Calculations on Sr$_3$GeS [P3m1, No. 156] (biaxial ε$_∥$ = +2%, (0001) plane) with DFT (PBEsol) yield a strain energy E$_s$ of 3.959 meV/atom and an average of the two in-plane principal stresses (tension taken as positive) of 1.160 GPa.

With DFT (PBEsol), we obtain for cubic rubidium hexabromostannate (biaxial ε$_∥$ = +3%, (110) plane) a ρ of 4.076 g cm⁻³, a mean nearest-neighbour (NN) spacing of 2.861 Å, a shortest Rb nearest-neighbour distance of 3.701 Å, a longest Rb bond length in the first coordination shell of 3.871 Å and a lattice strain perpendicular to the (110) planes of -1.558 %.

With DFT (LDA), we obtain for VSnS$_4$ [P3m1, No. 156] (biaxial ε$_∥$ = -0.75%, (0001) plane) a largest single-site spin moment (m$_{max}$) of 1.246 Bohr magnetons.

Calculations on SnBi [Cmce, No. 64] with DFT (r2SCAN) yield an electronic DOS in a window of about ±0.2 eV centered on the Fermi energy of 0.503 states/eV per atom.

Calculations on MgCdGeSiO$_6$ [R3, No. 146] (biaxial ε$_∥$ = -3%, (0001) plane) with DFT (PBEsol) yield a strain energy E$_s$ of 27.79 meV/atom and an average of the two in-plane principal stresses (tension taken as positive) of -14.85 GPa.

Calculations on Ga$_4$Al$_4$NP$_7$ [Cm, No. 8] (+3.6% shear deformation between [001] and [010]) with DFT (PBE) yield a strain energy E$_s$ of 3.492 meV/atom and a tangential stress of 1.602 GPa.

With CHGNet 0.3.0 (machine-learned potential), we obtain for hexagonal diamond (carbon) a mean atomic volume of 5.7 Å³/atom. When it is measured, the volume is 5.56 Å³/atom (diffraction).

Calculations on LiBaP [P$\bar{6}$2m, No. 189] (biaxial ε$_∥$ = +2.4%, (0001) plane) with MACE-MPA-0 (machine-learned potential) yield a strain energy E$_s$ of 5.374 meV/atom and an average of the two in-plane principal stresses (tension taken as positive) of 1.331 GPa.

With DFT (LDA), we obtain for Sn$_4$SeTe$_7$ [P3m1, No. 156] a mean atomic volume of 29.7 Å³/atom.

Calculations on Ga4Se3S [P3m1] with SevenNet-l3i5+D3(BJ) (machine-learned potential) yield a bulk modulus B$_0$ of 36 GPa.

Calculations on Zn$_2$SO$_4$ [P2/c, No. 13] (biaxial ε$_∥$ = +1.5%, (001) plane) with PBE0@PBE yield a theoretical E$_{gap}$ of 4.24 eV.

Calculations on SnSiS$_4$ [I$\bar{4}$, No. 82] with DFT (PBEsol) yield a ΔE$_f$ of -0.51 eV/atom.

Calculations on Zn$_2$SSe [P3m1, No. 156] (-2.25% [0001] uniaxial strain) with GW (G0W0@PBEsol) yield a theoretical lowest direct bandgap of 2.726 eV.

Calculations on AlBNP [Cm, No. 8] (+1% [001] uniaxial strain) with DFT (PBEsol) yield a theoretical E$_{gap}$ of 0.00 eV.

Calculations on Ca$_2$AgSn [Amm2, No. 38] (biaxial ε$_∥$ = +2.4%, (100) plane) with DFT (PBEsol) yield a strain energy E$_s$ of 5.923 meV/atom and an average of the two in-plane principal stresses (tension taken as positive) of 1.576 GPa.

Calculations on Ti$_3$Se$_2$O$_4$ [C2, No. 5] with DFT (PBE) yield a ρ of 2.667 g cm⁻³, a mean nearest-neighbour (NN) spacing of 1.943 Å, a lattice parameter a of 5.914 Å, a b-axis lattice constant of 11.40 Å, a lattice constant c of 6.768 Å and an angle between the a and c axes of the conventional cell of 94.11 degrees.